DFT results

We ran rVV10 on orthorhombic SiS2 (Ibam) and found that its frequency of the lowest Γ-point optical mode (negative values denote imaginary frequencies) is 82.02 cm^-1. We ran r²SCAN on In2Al3N5 (indium aluminum nitride) (No. 160) (at 10 GPa) and found that its relative volume change is -5.035 %. When YInO3 (Pnma) is calculated with CHGNet 0.3.0+D3(BJ) (machine-learned potential), the frequency of the lowest Γ-point optical mode (negative values denote imaginary frequencies) is 55.74 cm^-1. When magnesium indium selenide (No. 111) is calculated with PET-MAD-S 1.6 (machine-learned potential), the formation energy per atom is -0.93 eV atom⁻¹. We ran HSE06 on L12 Pt3Ag (No. 221) (+0.8% biaxial strain in the (001) plane) and found that its cell volume per atom is 15.6 A^3/atom. In experiments on unstrained Pt3Ag (Pm-3m), the volume is 14.83 Å³/atom (diffraction). We ran LDA on TiRuSi2 (titanium ruthenium silicide) (No. 31) and found that its DOS near EF (about ±0.2 eV) is 0.622 states/eV per atom. When Cs2KRbSe2 (cesium potassium rubidium selenide) (No. 115) is calculated with r²SCAN, the total (electronic + ionic) dielectric constant is 6.4. When beryllium peroxide (No. 205) is calculated with r2SCAN+D3(BJ)-ATM, the cell volume per atom is 6.5 A^3/atom. When the Pd-Li compound Pd5Li (No. 65) is calculated with SevenNet-l3i5 (machine-learned potential), the formation energy per atom is -0.18 eV atom⁻¹. We ran HSE06 on silver gallium germanium sulfide (No. 82) (remark: without LO-TO splitting) and found that its highest-frequency Γ mode without LO–TO splitting is 401 cm^-1. We ran HSE06 on GaAlN2 (gallium aluminum nitride) (No. 129) (at 5 GPa) and found that its calculated smallest valence-to-conduction band gap at the same k-point is 3.842 eV. We ran HSE06+BSE on TlInCl4Br2 (No. 1) and found that its binding energy of the lowest Q = 0 exciton is 1.177 eV and its lowest optically allowed excitonic transition energy is 2.484 eV.